DFT results

PBEsol gives ordered In$_{0.6}$Al$_{0.4}$P (C2/m) (under biaxial strain of +2.4% in the (001) plane) a calculated band gap E$_g$ of 0.0 eV. When In0.6Al0.4P (alloy, P63mc) is measured, the band gap is 2.23 eV (nanostructure, 300 K, photoluminescence).
PBEsol+DMFT predicts that CoPd (R-3m) (at 10 GPa) has a calculated band gap E$_g$ of 0.0 eV. In experiments on Pd0.5Co0.5 (alloy) at ambient pressure, the band gap is 0 eV (metallic, no gap).